Crystal; Symmetry; System; experiment; Method; Calculated band-gap energy [eV]
orthorhombic Ge2Si2C; No. 44; at a pressure of 12 GPa; -; r²SCAN; 0.00
monoclinic ordered CoSi0.5Ge0.5; No. 4; -; -; AM05; 0.00
orthorhombic Bi2Se3; No. 62; (001)-plane biaxial strain: -1.5%; unstrained Bi2Se3 (trigonal layered, R-3m): band gap = 0.2 eV (optical measurement); GW (G₀W₀@r²SCAN); 1.50
ZrS; P4/nmm; -; ZrS (NaCl type, Fm-3m): band gap = 0 eV (a metal, no gap); LAK; 0.00